Zn2SnSiP4 (I-4), vanadium substituting for Sn; r2SCAN with HSE06 band edges; ZPL of the conduction-band-to-defect transition (initial charge state 0) 1.20 eV; Franck–Condon relaxation energy on electron trapping by the 0 charge state 0.15 eV; average phonon energy for electron capture in charge state 0 37 meV; lower bound on the Huang–Rhys factor S for electron capture in charge state 0 4.0; classical barrier for nonradiative electron capture in the 0 charge state 1.85 eV; luminescence band maximum for radiative capture of an electron by the defect with charge 0 1.05 eV
FeSi2 (P4/mmm), (100) surface, ending in half a plane of Si over Fe; r2SCAN meta-GGA; isotropic surface stress f (tensile positive) 1.2 N/m
K2GeAs2 (Ibam), (110) surface, ending in K over As, from the bulk band edges; HSE06 hybrid DFT; ionization energy 2.50 eV
monoclinic ZrO2, pair made of Cl substituting for O and Ga substituting for Zr (Cl(O)–Ga(Zr)); HSE06 hybrid DFT; total magnetisation (charge state 0) 0 μB; total magnetisation (charge state -2) 0 μB
SrMgCo2F8 (P2/m), (10-1) surface, ending in F over F and 2 F, from the bulk band edges; HSE06 hybrid DFT; ionization energy 7.28 eV
AgCuGa2Se4 (I-4), (101)-oriented surface, Cu termination above Se, from the bulk band edges; r2SCAN meta-GGA; electron affinity χ 4.64 eV
Mg2Si2As3P (C2), Nb substituting for Si (Nb(Si)); DD-RSH-CAM; (+/0) donor level above the valence band 0.72 eV; donor ionization energy (+/0) 1.25 eV; acceptor ionization energy (0/−) 1.62 eV; (0/−) acceptor level below the conduction band 0.34 eV
SmH3 (P-3c1), (0001)-oriented surface, 3 H termination above H, from the bulk band edges; HSE06 hybrid DFT (remark: 4f levels left out); ionization energy 4.76 eV
Pb3O4 (Pbam), (110)-oriented surface, O termination above 2 Pb, from the bulk band edges; r2SCAN meta-GGA; electron affinity χ 3.92 eV
Os2Si3 (Pbcn), N substituting for Si (N(Si)), 8d site (0.13, 0.4, 0.4), growth conditions most favorable to the defect; r2SCAN with HSE06 band edges (remark: further charges may be stable); defect formation energy ΔH_D,q (q = +1, E_F = E_V) 4.03 eV; defect formation energy ΔH_D,q (q = 0, E_F = E_V) 4.86 eV; defect formation energy ΔH_D,q (q = -1, E_F = E_V) 5.80 eV; defect formation energy ΔH_D,q (q = -2, E_F = E_V) 6.86 eV; defect formation energy ΔH_D,q (q = -3, E_F = E_V) 7.78 eV
Mo2N (Pmmn); r2SCAN meta-GGA; mean atomic volume 11.9 Å³ per atom; vs measured: Mo2N (I41/amd): volume = 11.76 Å³/atom (diffraction)
β-GeS2 (P21/c), Al on Ge's site, site 4e at 0.17 0.69 0.78; DD-RSH-CAM; (+/0) donor level above the valence band 0.96 eV; donor ionization energy (+/0) 3.43 eV; acceptor ionization energy (0/−) 1.07 eV; (0/−) acceptor level below the conduction band 3.32 eV
zinc blende BN, C(i) diffusion, charge state 0; CCSD(T) embedded in RPA+ (remark: In earlier runs, with structures that HSE06 relaxed itself, its barrier was 1.75 eV, so r2SCAN's may not suit this or the later methods; this method missed its lab check); 3D migration barrier 1.89 eV
α-MnC2O4·2H2O, (20-1)-oriented surface, 2 H termination above O and MnC2O4; r2SCAN+U+rVV10; magnetization integrated within the sphere around each topmost Mn atom 4.25 μB
alpha-cristobalite GeO2 (P41212), As on Ge's site; HSE06 hybrid DFT; (+/−) transition level above the valence band 4.09 eV; (+/−) transition level below the conduction band 1.36 eV
Ba3NF3 (P21/m), interstitial N; r2SCAN with HSE06 band edges; (2+/+) double donor level above the valence band 0.34 eV; (2+/+) double donor level below the conduction band 1.93 eV; (+/0) donor level above the valence band 1.20 eV; donor ionization energy (+/0) 1.08 eV; acceptor ionization energy (0/−) 1.77 eV; (0/−) acceptor level below the conduction band 0.50 eV
stannite Ag2CdGeSe4 (I-42m), Co on Ge's site, in the growth that favours it most; r2SCAN+rVV10 with HSE06 band edges; energy of defect formation with the Fermi level at the gap centre 1.33 eV
LaPO4 (P2_1/c), (001)-oriented surface, half a layer of O termination above La; r2SCAN meta-GGA; energy of occupied surface states above the valence band maximum 0.54 eV; isotropic surface stress f (tensile positive) 1.2 N/m
Co3N (P6322), (0001) surface, ending in N over 3 Co; r2SCAN meta-GGA; workfunction 5.63 eV
MgIr4ZnGa2 (P4/mmm), (101)-oriented surface, MgZn termination above 2 Ir; r2SCAN meta-GGA; workfunction 3.75 eV
Ba15SrCa4 (P4/mmm), (001) surface, ending in BaCa over 2 Ba and, on the other side, ending in 2 Ba over BaCa, 2 Ba and BaSr; r2SCAN meta-GGA; surface energy averaged over both terminations 0.33 J m-2; azimuthally averaged mean surface stress (tensile > 0) 0.5 N/m
BaF4 (P2_1/m), (010)-oriented surface, BaF4 termination above BaF4; r2SCAN meta-GGA; surface energy σ 0.36 J m-2
marcasite FeS2 (Pnnm), F on S's site; r2SCAN with HSE06 band edges; 0–0 transition energy for hole capture starting from charge state -1 1.39 eV; lattice relaxation energy for hole capture by the -1 charge state 0.22 eV; average vibrational quantum for hole capture by a center of charge -1 39 meV; Huang–Rhys factor S (lower bound, hole capture, q = -1) 5.6; classical activation energy for non-radiative capture of a hole by the defect with charge -1 1.56 eV; luminescence peak if a centre of charge -1 captures a hole radiatively 1.17 eV
AuSbO3 (C2/m), Cl on O's site, site 4i at 0.45 0 0.68; r2SCAN with HSE06 band edges (remark: further charges may be stable; The perfect crystal gains by a distortion that a defect or a carrier set off in another calculation, so it is probably unstable at 0 K, and these numbers are for the undistorted form); number of unpaired electrons in the 0 charge state 1
Ba2InGa4Al3 (P-4m2), (001)-oriented surface, half a layer of Ba termination above Al and, on the other side, half a layer of Ba termination above Ga; r2SCAN meta-GGA; surface energy averaged over both terminations 1.00 J m-2; azimuthally averaged mean surface stress (tensile > 0) 0.8 N/m
AgMg2InS4 (I-42m), Zn substituting for In (Zn(In)), growth conditions giving the lowest defect formation energy; r2SCAN with HSE06 band edges (remark: further charges may be stable); energy of defect formation with the Fermi level at the gap centre 0.54 eV
BaSrTi2O6 (I4mm), neutral vacant Sr site (Va(Sr)), Sr-rich growth conditions; r2SCAN meta-GGA; formation energy 9.21 eV
MgSeO4 (Cmcm), interstitial H, in equilibrium with the phases into which the crystal would decompose; r2SCAN with HSE06 band edges; defect formation energy ΔH_D,q (q = +1, E_F = E_V) -1.44 eV; defect formation energy ΔH_D,q (q = 0, E_F = E_V) 2.15 eV; defect formation energy ΔH_D,q (q = -1, E_F = E_V) 6.05 eV
AgSnO(PO4) (C2/c), vacant O site (Va(O)), 8f (0.18, 0.42, 0.9); r2SCAN with HSE06 band edges (remark: further charges may be stable); ZPL of the conduction-band-to-defect transition (initial charge state +1) 1.74 eV; Franck–Condon relaxation energy on electron trapping by the +1 charge state 1.32 eV; average phonon energy for electron capture in charge state +1 28 meV; classical barrier for nonradiative electron capture in the +1 charge state 0.03 eV
Mg30CdZnO32 (P4/mmm), (001)-oriented surface, Mg7CdO8 termination above Mg8O7, from the bulk band edges; HSE06 hybrid DFT; electron affinity χ -0.03 eV
SiSe2 (P21/c), Si vacancy, site 4e at 0.36 0.2 0.36; r2SCAN+rVV10 with HSE06 band edges (remark: further charges may be stable); (2+/0) transition level above the valence band 0.52 eV; (2+/0) transition level below the conduction band 2.72 eV; acceptor ionization energy (0/−) 1.61 eV; (0/−) acceptor level below the conduction band 1.64 eV; (−/2−) double acceptor level above the valence band 1.91 eV; (−/2−) double acceptor level below the conduction band 1.33 eV
Ba2BiSbO6 (R-3), Sb-on-Bi antisite defect (Sb(Bi)); r2SCAN with HSE06 band edges; (2+/0) transition level above the valence band 1.57 eV; (2+/0) transition level below the conduction band 1.30 eV; (0/2−) transition level above the valence band 2.70 eV; (0/2−) transition level below the conduction band 0.16 eV